* tetragonal Ge1 In1 Pt2 Sr1 (P4/nmm): r2SCAN volume-normalised absorption cross-section of a small spherical particle in water over 400–700 nm 28 μm²/μm³, volume-normalised absorption cross-section of a small spherical particle in water over 700–1350 nm 6.2 μm²/μm³
* tetragonal Ga1 Mg9 Sn2 (P4/mmm): r2SCAN (remark: metallic, and in good metals electrons carry most of the heat) bulk modulus divided by modulus of rigidity 1.71, speed of sound (longitudinal) 4.98 km s⁻¹, transverse sound velocity 2.85 km s⁻¹, Debye velocity 3.17 km s⁻¹, Θ$_D$ 339 K, minimum lattice thermal conductivity 0.77 W/m·K
* hexagonal Mg6 Sc2 Zr1 (P6/mmm): r2SCAN V$_{zz}$(Sc) -2.88 ×10²¹ V/m², EFG asymmetry parameter η at the Sc site 0.00, absolute value of the nuclear quadrupole coupling constant of scandium 15.3 MHz, position of the highest-frequency peak in the scandium NQR spectrum 3.28 MHz, V$_{zz}$(Mg) 1.12 ×10²¹ V/m², EFG asymmetry parameter η at the Mg site 0.34
* monoclinic La1 N1 O5 Ta2 (P2$_1$): r2SCAN distance between the nearest tantalum and nitrogen atoms 1.86 Å, distance between the nearest tantalum and oxygen atoms 1.91 Å, distance between the nearest lanthanum and oxygen atoms 2.41 Å
* orthorhombic Ba2 S3 Zn1 (Pnma): r2SCAN r2SCAN band gap without spin-orbit coupling 2.33 eV; vs observed: band gap = 3.18 eV (powder, optical absorption spectrum)
* monoclinic Ce1 Hf1 K2 S4 (P2/m): r2SCAN+rVV10 maximum sphere-projected spin moment 0.99 Bohr magnetons
* monoclinic Na2 Sm1 Te4 Y1 (P2/m): r2SCAN+rVV10 distance between the nearest yttrium and tellurium atoms 3.09 Å, distance between the nearest samarium and tellurium atoms 3.13 Å, distance between the nearest sodium and tellurium atoms 3.20 Å
* tetragonal Ba2 F1 Ga1 O3 (P4/nmm): r2SCAN conduction-band density-of-states effective mass 0.60 mₑ, N$_c$ at 300 K 1.2e+19 cm^-3, energy separation to the next conduction band 0.12 eV, hole effective mass 1.7 mₑ, density of states effective mass of holes 3.5 mₑ, effective density of states at the valence band edge at 300 K 1.6e+20 cm^-3
* cubic H16 Mg6 V1 (Fm$\bar{3}$m): r2SCAN intraband plasma frequency 1.34 eV, rms band velocity at the Fermi level 3.55 ×10⁵ m/s, electrical resistivity times electron MFP 102 ×10⁻¹⁶ Ω m²
* monoclinic Bi4 Er1 Pa1 Sr2 (P2/m): r2SCAN+rVV10 m$_h$* along b 0.37 mₑ, hole effective mass at 5° from [101] 0.42 mₑ, hole effective mass at 3° from [10$\bar{1}$] 2.4 mₑ
* Sr4Se3S (R-3m): r2SCAN+rVV10 average Sr Bader charge 1.51 e, average Se Bader charge -1.50 e, average S Bader charge -1.53 e
* monoclinic In1 Sb2 Ti8 (C2/m): r2SCAN DOS at E$_F$ 0.56 per eV per atom